DFT results

* NaYF4 (R-3m): PET-MAD-S 1.6+D3(BJ) (machine-learned potential) Voigt–Reuss–Hill shear modulus 38.46 GPa, polycrystalline Young's modulus (Hill) 95.12 GPa, stiffness matrix element C11 146.8 GPa, stiffness matrix element C12 47.30 GPa, stiffness matrix element C13 27.80 GPa, stiffness matrix element C33 76.47 GPa
* MoSi2-type FeAl2 (I4/mmm): DFT (PBEsol) Voigt–Reuss–Hill shear modulus 116.0 GPa, polycrystalline Young's modulus (Hill) 279.1 GPa, stiffness matrix element C11 279.5 GPa, stiffness matrix element C12 96.19 GPa, stiffness matrix element C13 111.1 GPa, stiffness matrix element C33 217.9 GPa
* S (P3121): DFT-LDA Voigt–Reuss–Hill shear modulus 11.20 GPa, polycrystalline Young's modulus (Hill) 28.87 GPa, stiffness matrix element C11 20.23 GPa, stiffness matrix element C12 9.25 GPa, stiffness matrix element C13 21.65 GPa [measured: S (Fddd): Young's modulus = 19.4 GPa; S (orthorhombic, Fddd): shear modulus = 5.3 GPa (single crystal, 298 K, isotropic aggregate value)]
* Ag3Cu3Sn2 (Pmm2): MACE-MPA-0 (machine-learned potential) Voigt–Reuss–Hill shear modulus 22.30 GPa, polycrystalline Young's modulus (Hill) 61.17 GPa
* Ag5InAsO6 (P312): SevenNet-0 (machine-learned potential) Voigt–Reuss–Hill shear modulus 29.19 GPa, polycrystalline Young's modulus (Hill) 80.69 GPa, stiffness matrix element C11 162.9 GPa, stiffness matrix element C12 91.91 GPa, stiffness matrix element C13 80.97 GPa, stiffness matrix element C33 196.6 GPa
* Zn6STe5 (Cm): Stillinger-Weber (force field) Voigt–Reuss–Hill shear modulus 25.45 GPa, polycrystalline Young's modulus (Hill) 67.77 GPa
* Mn6Ga2CN (P4/mmm): PET-OMat-S (machine-learned potential) Voigt–Reuss–Hill shear modulus 76.51 GPa, polycrystalline Young's modulus (Hill) 197.4 GPa, stiffness matrix element C11 295.6 GPa, stiffness matrix element C12 83.44 GPa, stiffness matrix element C13 86.82 GPa, stiffness matrix element C33 305.3 GPa
* wurtzite AlN (P63mc): r2SCAN meta-GGA Voigt–Reuss–Hill shear modulus 132.8 GPa, polycrystalline Young's modulus (Hill) 329.3 GPa, stiffness matrix element C11 408.6 GPa, stiffness matrix element C12 138.3 GPa, stiffness matrix element C13 105.0 GPa [measured: shear modulus = 127 GPa (ceramic), Young's modulus = 330 GPa (commercial ceramic), C11 = 410 GPa, C12 = 140 GPa, C13 = 98.9 GPa (single crystal, ultrasonic pulse-echo)]
* Fe6Co6PtNi (P4mm): EAM (force field) Voigt–Reuss–Hill shear modulus 67.63 GPa, polycrystalline Young's modulus (Hill) 181.3 GPa, stiffness matrix element C11 225.0 GPa, stiffness matrix element C12 176.1 GPa, stiffness matrix element C13 169.7 GPa, stiffness matrix element C33 221.1 GPa
* Li4Cr3NiO8 (R-3m): PET-OMat-S (machine-learned potential) (remark: not the ground state) Voigt–Reuss–Hill shear modulus 57.58 GPa, polycrystalline Young's modulus (Hill) 149.3 GPa, stiffness matrix element C11 273.8 GPa, stiffness matrix element C12 87.70 GPa, stiffness matrix element C13 55.50 GPa, stiffness matrix element C33 182.7 GPa
* Cd6S3SeTe2 (Pmm2): MACE-MPA-0 (machine-learned potential) Voigt–Reuss–Hill shear modulus 13.79 GPa, polycrystalline Young's modulus (Hill) 37.32 GPa, polycrystalline Poisson's ratio ν (Hill average) 0.353, longitudinal acoustic velocity (polycrystalline average) 3.461 km s⁻¹, isotropic aggregate VS 1.648 km s⁻¹, Debye temperature ΘD from the average sound velocity 177.4 K
* Mg4SnZnO6 (P2/m): SevenNet-l3i5 (machine-learned potential) Voigt–Reuss–Hill shear modulus 31.55 GPa, polycrystalline Young's modulus (Hill) 86.95 GPa
* Cu2Co5Ni (P4/mmm): PET-OMat-S (machine-learned potential) Voigt–Reuss–Hill shear modulus 76.96 GPa, polycrystalline Young's modulus (Hill) 201.2 GPa, stiffness matrix element C11 314.8 GPa, stiffness matrix element C12 77.71 GPa, stiffness matrix element C13 139.1 GPa, stiffness matrix element C33 223.9 GPa
* Hf2Zr3VN6 (P3m1): PET-OMAD-S (machine-learned potential) Voigt–Reuss–Hill shear modulus 134.1 GPa, polycrystalline Young's modulus (Hill) 341.0 GPa, stiffness matrix element C11 445.2 GPa, stiffness matrix element C12 152.4 GPa, stiffness matrix element C13 142.1 GPa, stiffness matrix element C33 471.1 GPa
* SrGa2As2 (P21/c): PET-OMat-S (machine-learned potential) Voigt–Reuss–Hill shear modulus 24.29 GPa, polycrystalline Young's modulus (Hill) 60.56 GPa, polycrystalline Poisson's ratio ν (Hill average) 0.246, longitudinal acoustic velocity (polycrystalline average) 3.801 km s⁻¹, isotropic aggregate VS 2.205 km s⁻¹, Debye temperature ΘD from the average sound velocity 249.0 K
* In3Al2GaSb3As3 (Cm): PET-MAD-S 1.6 (machine-learned potential) Voigt–Reuss–Hill shear modulus 25.51 GPa, polycrystalline Young's modulus (Hill) 65.68 GPa, polycrystalline Poisson's ratio ν (Hill average) 0.287, Vickers hardness (empirical model) 3.853 GPa, longitudinal acoustic velocity (polycrystalline average) 4.090 km s⁻¹, isotropic aggregate VS 2.235 km s⁻¹
* InYSc2N4 (Pmm2): PET-OMAD-S (machine-learned potential) Voigt–Reuss–Hill shear modulus 59.40 GPa, polycrystalline Young's modulus (Hill) 157.1 GPa, polycrystalline Poisson's ratio ν (Hill average) 0.322, longitudinal acoustic velocity (polycrystalline average) 6.701 km s⁻¹, isotropic aggregate VS 3.434 km s⁻¹, Debye temperature ΘD from the average sound velocity 470.6 K
* 1T-SnSe2 (P-3m1): PET-OMat-S+D3(BJ) (machine-learned potential) Voigt–Reuss–Hill shear modulus 17.40 GPa, polycrystalline Young's modulus (Hill) 44.87 GPa, stiffness matrix element C11 107.9 GPa, stiffness matrix element C12 34.27 GPa, stiffness matrix element C13 18.57 GPa, stiffness matrix element C33 29.91 GPa
* NbWTi2O8 (P2/m): PET-OMAD-S (machine-learned potential) Voigt–Reuss–Hill shear modulus 91.17 GPa, polycrystalline Young's modulus (Hill) 241.7 GPa
* NaCrTe2 (R-3m): SevenNet-0 (machine-learned potential) Voigt–Reuss–Hill shear modulus 16.26 GPa, polycrystalline Young's modulus (Hill) 41.99 GPa, stiffness matrix element C11 56.86 GPa, stiffness matrix element C12 19.78 GPa, stiffness matrix element C13 23.33 GPa, stiffness matrix element C33 55.04 GPa
* WMoN2 (Pmma): PET-OMat-S (machine-learned potential) Voigt–Reuss–Hill shear modulus 221.2 GPa, polycrystalline Young's modulus (Hill) 548.4 GPa
* face-centered cubic Rh: SevenNet-0 (machine-learned potential) Voigt–Reuss–Hill shear modulus 62.71 GPa, polycrystalline Young's modulus (Hill) 173.8 GPa, stiffness matrix element C11 300.7 GPa, stiffness matrix element C12 228.9 GPa, stiffness matrix element C44 91.04 GPa [measured: shear modulus = 150 GPa (fcc), Young's modulus = 379 GPa (fcc), C11 = 412.6 GPa (single crystal, 300 K), C12 = 194 GPa (fcc, 300 K), C44 = 184 GPa (fcc, 300 K)]
* Al3AsSb2 (Imm2): r2SCAN meta-GGA Voigt–Reuss–Hill shear modulus 35.95 GPa, polycrystalline Young's modulus (Hill) 90.27 GPa, polycrystalline Poisson's ratio ν (Hill average) 0.256, Vickers hardness (empirical model) 5.428 GPa, longitudinal acoustic velocity (polycrystalline average) 5.187 km s⁻¹
* Bi4O4TeSe (Cmmm): MACE-MPA-0 (machine-learned potential) Voigt–Reuss–Hill shear modulus 23.74 GPa, polycrystalline Young's modulus (Hill) 65.23 GPa, polycrystalline Poisson's ratio ν (Hill average) 0.374, longitudinal acoustic velocity (polycrystalline average) 3.566 km s⁻¹, isotropic aggregate VS 1.602 km s⁻¹, Debye temperature ΘD from the average sound velocity 198.6 K
* α-quartz SiO2: PBE+D3(BJ) Voigt–Reuss–Hill shear modulus 41.27 GPa, polycrystalline Young's modulus (Hill) 90.13 GPa, stiffness matrix element C11 78.58 GPa, stiffness matrix element C12 9.55 GPa, stiffness matrix element C13 13.56 GPa [measured: shear modulus = 45 GPa (quartz, isotropic polycrystalline average), Young's modulus = 76 GPa (quartz, single crystal, whisker, along whisker axis), C11 = 86.8 GPa (quartz, trigonal, single crystal, 298 K), C12 = 7.04 GPa (α-quartz, single crystal, constant electric field), C13 = 11.9 GPa (α-quartz, 298 K, constant electric field)]
* Cd6S5Se (P3m1): PET-MAD-S 1.6 (machine-learned potential) Voigt–Reuss–Hill shear modulus 14.67 GPa, polycrystalline Young's modulus (Hill) 40.61 GPa, stiffness matrix element C11 79.92 GPa, stiffness matrix element C12 51.93 GPa, stiffness matrix element C13 43.91 GPa, stiffness matrix element C33 87.47 GPa
* ZrMoS4 (P-6m2): GFN1-xTB (tight binding) (remark: doubtful: it relaxed to a cell whose proportions differ from the given one's by over 8%) Voigt–Reuss–Hill shear modulus 20.14 GPa, polycrystalline Young's modulus (Hill) 53.66 GPa, stiffness matrix element C11 128.1 GPa, stiffness matrix element C12 54.72 GPa, stiffness matrix element C13 17.03 GPa
* skutterudite IrP3 (Im-3): DFT (PBEsol) Voigt–Reuss–Hill shear modulus 118.1 GPa, polycrystalline Young's modulus (Hill) 292.4 GPa, stiffness matrix element C11 347.2 GPa, stiffness matrix element C12 104.6 GPa, stiffness matrix element C44 116.1 GPa, polycrystalline Poisson's ratio ν (Hill average) 0.237
* BeZnSeTe (P3m1): WC (remark: doubtful) Voigt–Reuss–Hill shear modulus 28.70 GPa, polycrystalline Young's modulus (Hill) 75.07 GPa, stiffness matrix element C11 101.1 GPa, stiffness matrix element C12 45.97 GPa, stiffness matrix element C13 39.72 GPa, stiffness matrix element C33 136.6 GPa
* pyrite-type PtP2: MACE-MPA-0 (machine-learned potential) Voigt–Reuss–Hill shear modulus 106.9 GPa, polycrystalline Young's modulus (Hill) 268.3 GPa, stiffness matrix element C11 392.1 GPa, stiffness matrix element C12 77.25 GPa, stiffness matrix element C44 82.17 GPa, polycrystalline Poisson's ratio ν (Hill average) 0.255
* HfTaB2 (P4/mmm), at the lattice parameters of HfTaC2: MACE-MPA-0 (machine-learned potential) Voigt–Reuss–Hill shear modulus 156.8 GPa, polycrystalline Young's modulus (Hill) 410.5 GPa, stiffness matrix element C11 559.2 GPa, stiffness matrix element C12 366.9 GPa, stiffness matrix element C13 148.4 GPa, stiffness matrix element C33 779.6 GPa
* CuCoOS (Cm): PET-OMat-S (machine-learned potential) Voigt–Reuss–Hill shear modulus 26.30 GPa, polycrystalline Young's modulus (Hill) 72.70 GPa, highest phonon frequency at q = 0 for the cell used in the calculation 469.3 cm-1, polycrystalline Poisson's ratio ν (Hill average) 0.382, longitudinal acoustic velocity (polycrystalline average) 5.352 km s⁻¹, isotropic aggregate VS 2.337 km s⁻¹